EAM (force field) gives the (110) face of Ti4Al5 (space group I4/mmm, tetragonal) (6.1 Å thick layer) a surface energy of 1.3 J m-2.

optB88-vdW predicts that the (100) surface of La2GeS5 (space group Pbam) (3.9 Å film) has a valence band maximum below the vacuum level of 6.1 eV.

DFT-HSE06 gives InGaP2 (space group R-3m, rhombohedral) a theoretical maximum gap around the Fermi energy of 0.634 eV and a theoretical ε(lowest unoccupied) − ε(highest occupied) of 0.634 eV. Measurements on InGaP2 (alloy, F-43m) find a band gap of 1.9 eV (295 K).

SevenNet-l3i5 (machine-learned potential) gives P incorporated on the N sublattice (site 1 of 2) in Zr3CN2 (space group P-6m2, hexagonal) (site fraction 1/12) a substitution energy E_sub of 1.4 eV.

rVV10 predicts that an atomically thin sheet of NbMoS3Se (space group Pm, monoclinic) (4 ML) has a DOS within ~0.2 eV of EF of 0.622 states/eV per atom.

DFT-HSE06 predicts that the (11-20) surface of Hf3ZrC2Sn2 (space group P3m1) (8.3 Å film) (remark: doubtful: it includes the strain energy of another functional's geometry) has a surface energy of 2.2 J m-2.

vdW-DF-cx gives Lu incorporated on the Ba sublattice in Ba2LaTaO6 (space group R-3, rhombohedral) (site fraction 1/8) (remark: doubtful: it includes the strain energy of another functional's geometry) a substitution energy E_sub of 1.8 eV.

DFT-PBEsol gives the (010) surface of In3GaP3Sb (space group Amm2) (12.5 Å film) a surface energy of 0.7 J m-2.